compound & symmetry & system & functional & remark & result & experimental value \\
\hline
Ca2RhCu3 & R-3m & - & r²SCAN & - & mass density 6.15 g/cm3; energy above the convex hull of competing phases -23 meV per atom; crystal binding energy relative to isolated atoms 3.81 eV atom⁻¹; density of states at the Fermi level 0.32 per eV per atom & - \\
Al4GaAgS8 & No. 111 & - & r²SCAN & - & mass density 2.96 g/cm3; energy above the convex hull of competing phases 16 meV per atom; crystal binding energy relative to isolated atoms 4.18 eV atom⁻¹ & - \\
Ga2Sr3O6 & No. 166 & (21-31) surface plane & r²SCAN & may be polar & surface formation energy 0.98 J m-2 & - \\
PdNiGe2 & No. 11 & (001) surface plane, NM calculation & r²SCAN & - & electron work function 4.42 eV & - \\
double perovskite MnMgLa2O6 & - & temperature: 300, grain: 20 & r2SCAN+U & without scattering by spins & largest eigenvalue of κ_lat (r2SCAN+U, phonon BTE, T = 300 K) 4.30 W m⁻¹ K⁻¹; average lattice thermal conductivity of the isotopically pure crystal at 300 K (BTE, r2SCAN+U) 3.83 W m⁻¹ K⁻¹; r2SCAN+U phonon thermal conductivity in the a direction at 300 K from Boltzmann transport theory 4.29 W m⁻¹ K⁻¹; κ_lat,b (300 K, BTE, r²SCAN+U) 3.97 W m⁻¹ K⁻¹; c-axis lattice thermal conductivity at 300 K from the Boltzmann transport equation with r2SCAN+U 3.16 W m⁻¹ K⁻¹ & - \\
Pt4LaGe12 & No. 204 & - & r²SCAN & - & avg. imaginary dielectric constant from band-to-band transitions (800–2500 nm) 49.1; average 700–1350 nm optical absorption per particle volume for a small spherical nanoparticle in water 6.9 μm² per μm³; average 400–700 nm optical absorption per particle volume for a small spherical nanoparticle in water 11.4 μm² per μm³ & - \\
TiHfSb & No. 62 & - & r²SCAN & - & K0 124 GPa & - \\
CoCu2TeO6 & No. 24 & - & HSE06 & - & maximum atomic magnetic moment μ_max 2.61 μ_B; spontaneous magnetization 0.00 T; energy of the lowest non-ferromagnetic order relative to the ferromagnetic state -5 meV per magnetic atom & - \\
CoRu & Pmma & - & r²SCAN & - & magnetic moment per atom 0.00 μB per atom & - \\
YCuAl & P-62m & - & r²SCAN & - & average volume per atom 19.0 Å³ per atom & - \\
NiAs-type ScTe & P63/mmc & (20-21) surface & PBEsol & - & electron work function 3.22 eV & - \\
silver aluminum telluride & No. 122 & - & r²SCAN & without LO-TO splitting & top zone-centre optical mode 314 cm-1 & - \\
NaGaSi2O6 & C2/c & temperature: 300 & HSE06 & - & lattice thermal conductivity along the c axis at 300 K (BTE, HSE06) 8.01 W m⁻¹ K⁻¹ & - \\
Sc4As3S & No. 65 & - & PBEsol & - & phonon-limited resistivity along the most conductive direction at 300 K 15.92 uOhm cm; electrical resistivity anisotropy ratio (max/min) 1.05; Ziman resistivity ρe-ph at T = 77 K 1.61 uOhm cm; phonon-limited temperature coefficient of resistivity α (300 K) 0.391 % per K; electron mean free time in the Drude model at 300 K 18.8 fs; DFT-PBEsol intraband plasma frequency 3.98 eV & - \\
MgAg2GeS4 & No. 82 & - & Boltzmann equation in r2SCAN & - & off-diagonal fraction κOD/κL at 300 K (BTE, r2SCAN) 21.96 %; highest-to-lowest directional ratio of lattice thermal conductivity κl at 300 K obtained by solving the BTE with r2SCAN force constants 1.16; lattice thermal conductivity along the least conductive direction at 300 K (BTE, r2SCAN) 0.61 W m⁻¹ K⁻¹; mean relative phonon linewidth at 300 K (BTE, r2SCAN) 5.13 %; orientation-averaged phonon thermal conductivity at 300 K from r²SCAN Boltzmann transport calculations 0.68 W m⁻¹ K⁻¹ & - \\
InScS3 & No. 161 & (11-20) surface plane & r²SCAN & - & surface formation energy 0.66 J m-2 & - \\
ordered Mg0.5Hg0.5Te & No. 122 & temperature: 900, bands: hse06, carriers: electrons, doping: 19 & strained cells' levels (r2SCAN, without spin-orbit coupling) & - & deformation potential constant E1 for electrons 4.3 eV & - \\
AlZn3Sr2 & No. 187 & - & r²SCAN & - & 300 K resistivity of 8-nm-wide square nanowires from r2SCAN, corrected for spin-orbit interaction where applicable 32.9 uOhm cm; Drude relaxation time at 300 K (r2SCAN, with any spin-orbit correction) 7.0 fs; Ziman resistivity ρe-ph at T = 77 K 5.50 uOhm cm; r²SCAN intraband plasma frequency with spin-orbit coupling correction, if any 5.05 eV; relative increase in electron-phonon resistivity with temperature at 300 K in r²SCAN (spin-orbit correction included, if any) 0.347 % per K; ratio of worst-direction to best-direction resistivity in r2SCAN, after any SOC correction 1.90 & - \\
NaSbS2 & C2/c & - & HSE06+D3 & - & average volume per atom 22.3 Å³ per atom & NaSbS2 (P-1): volume = 23.95 Å³/atom (diffraction) \\
MgAl2S4 & P-3m1 & temperature: 300, mass of: Mg, mass: 55.8 & Boltzmann equation in r2SCAN+rVV10, with Mg's mass set to 55.8 & - & relative coherence contribution to the lattice thermal conductivity at 300 K (BTE, r2SCAN, one element's mass changed) 0.70 %; four-phonon contribution to the total scattering rate of heat-carrying phonons at 300 K with one element's mass modified (BTE, r2SCAN) 5.9 %; κ-weighted median phonon MFP at 300 K with mass substitution on one element (Boltzmann transport, r2SCAN meta-GGA) 52.5 nm; lattice thermal conductivity along the a axis at 300 K from the Boltzmann transport equation in r2SCAN with the atomic mass of one element changed 21.14 W m⁻¹ K⁻¹; κl,b (300 K, BTE, r2SCAN, mass substitution on one element) 21.14 W m⁻¹ K⁻¹; c-axis lattice thermal conductivity at 300 K from the Boltzmann transport equation in r2SCAN with the atomic mass of one element altered 3.11 W m⁻¹ K⁻¹ & - \\
Ga2ZnTa & No. 123 & - & r²SCAN & - & magnetic moment per atom 0.00 μB per atom & - \\
Tl3TaSe4 & I-43m & (110) surface & r2SCAN+rVV10 & may be polar & surface formation energy 0.61 J m-2 & - \\
Ho2SeS2 & No. 70 & - & HSE06 & - & ΔEf -2.26 eV atom⁻¹ & - \\
Mg3Fe2O7 & Cmc21 & element: Mg & harmonic phonons (r2SCAN+U, with PBEsol+U's Born charges) & - & softest zone-centre optic mode frequency (r²SCAN+U, negative when imaginary) 96 cm-1; r2SCAN+U maximum zone-center phonon frequency without the nonanalytic correction 657 cm-1; r2SCAN+U frequency of the lowest cell-doubling zone-boundary phonon (imaginary modes listed as negative) 71 cm-1; imaginary soft-mode frequency from r2SCAN with a Hubbard U correction (most negative value, 0 if none) 0 cm-1; highest r2SCAN+U phonon frequency 702 cm-1; ⟨ωph⟩ (r2SCAN+U) 374 cm-1 & - \\